First-principles data

Within MACE-MPA-0 (machine-learned potential), Al2TaNbO8 (space group C2) (remark: doubtful) is found to have a VRH shear modulus G of 55.86 GPa, an isotropic Young's modulus in the Voigt–Reuss–Hill (VRH) scheme of 153.0 GPa, a ν_H of 0.370, a longitudinal wave velocity of the polycrystalline aggregate of 6.556 km/s, an isotropic aggregate V_S of 2.980 km/s and a Debye temperature (elastic) of 463.8 K. Within SCAN, tetragonal tungsten monoboride (-0.8% biaxial strain in the (001) plane) is found to have a density of electronic states g(E) within roughly 0.2 eV on either side of the Fermi level of 0.277 states/eV per atom. cubic Ac₂ZnSn (space group Fm3̄m) (+0.5% biaxial strain in the (001) plane) was studied in LDA, where its volume equals 30 Å^3/atom. PbWSe4 (space group P2/m) was studied in SCAN (remark: doubtful: it includes the strain energy of another functional's geometry), where its E_f equals -0.2 eV atom⁻¹. tetragonal Pb₂RuTaO₆ (space group P4/mmm) (+1% uniaxial strain along [001]) was studied in PBEsol, where its volume equals 13 Å^3/atom. Within PBE+D3(BJ), tetragonal KNa₂AsO₄ (space group I4̄2m) (remark: doubtful: it includes the strain energy of another functional's geometry) is found to have an E_f of -1.8 eV atom⁻¹. Within B3PW91, Al2PAs (space group P3m1) is found to have a calculated lowest direct bandgap of 3.001 eV. Within LDA, rhombohedral copper gallium sulfide (space group R3̄m) (remark: doubtful: it includes the strain energy of another functional's geometry) is found to have an E_f of -0.5 eV atom⁻¹. orthorhombic Ti₃Al₅ (space group Pmmm) (+3% biaxial strain in the (001) plane, other dimensions held) was studied in EAM (force field), where its ΔE vs. the undeformed cell equals 23.65 meV/atom and its mean in-plane stress (negative in compression) equals 6.864 GPa. Within WC, orthorhombic NbV₃O₈ (space group Cmmm) (+3.38% shear strain between [001] and [010]) is found to have a magnetic moment per atom of 0.3 Bohr magnetons per atom. orthorhombic Li₃TaSe₂Te₂ (space group Cmm2) was studied in PBE+SOC, where its calculated bandgap equals 1.9 eV. rhombohedral Ca₂Mg₂MnO₅ (space group R3̄m) was studied in PBE+U, where its volume equals 12 Å^3/atom. Within PBEsol, an atomically thin sheet of tin monoxide (+4% uniaxial strain along a shortest lattice vector, other dimensions held) is found to have an avg. NN distance r_NN of 2.235 Å, a thickness excluding van der Waals radii of 2.303 Å, a min. O–1NN distance of 2.235 Å and a maximum distance from O to its first-shell neighbors of 2.259 Å. YS (space group Fm-3m) (on the lattice of ScS) was studied in PBEsol, where its elastic constant C44 equals 24.81 GPa and its ν_H equals 0.339. Experiment gives unstrained YS (NaCl type, Fm-3m) a Poisson's ratio of 0.284 (polycrystal). Within PBE+D3(BJ), monoclinic Ge₃Si₃N₈ (space group C2) (-1.2% biaxial strain in the (010) plane) (remark: doubtful) is found to have a m_h* (harmonic average over directions) of 1.380 m_e. fcc palladium was studied in PBEsol, where its density of electronic states g(E) within roughly 0.2 eV on either side of the Fermi level equals 2.148 states/eV per atom and its ⟨v_F⟩ equals 2.949 10⁵ m/s. GaScO3 (space group R3c) (-0.8% uniaxial strain along [11-20]) was studied in PBE, where its average electron effective mass equals 0.47 m_e. Within AM05, hexagonal Cd₃B₂Sn₃C₂ (space group P6̄m2) is found to have an E_f of 0.9 eV atom⁻¹. tetragonal Ga₂AlPAs₂ (space group I4̄m2) was studied in PBE0@PBE, where its calculated lowest direct bandgap equals 2.769 eV. tetragonal MgZn₂Te₃ (space group P4̄m2) (+2.25% shear strain between [100] and [001]) was studied in PBEsol, where its average electron effective mass equals 0.11 m_e. trigonal Al₃PAs₂ (space group P3m1) (+1% biaxial strain in the (11-20) plane) was studied in PBE, where its lattice parameter along the a axis equals 4.024 Å, its c equals 19.79 Å, its ρ equals 3.159 g/cm³, its avg. NN distance r_NN equals 2.440 Å, its min. P–1NN distance equals 2.403 Å and its maximum distance from P to its first-shell neighbors equals 2.445 Å. Within SevenNet-l3i5 (machine-learned potential), K5AgSe3 (space group P-62m) is found to have an E_f of -0.9 eV atom⁻¹. C1b NiMnSb (at 5 GPa) was studied in PBEsol, where its magnetic moment per atom equals 1.3 Bohr magnetons per atom. Experimentally, NiMnSb (C1b, F-43m) at ambient pressure has a saturation moment per atom of 1.3 μB. orthorhombic Re₃B (space group Cmcm) (-2.25% biaxial strain in the (001) plane, other dimensions held) was studied in r2SCAN, where its calculated bandgap equals 0.0 eV. When unstrained Re3B (Cmcm) is measured, the band gap is 0 eV (a metal, no gap).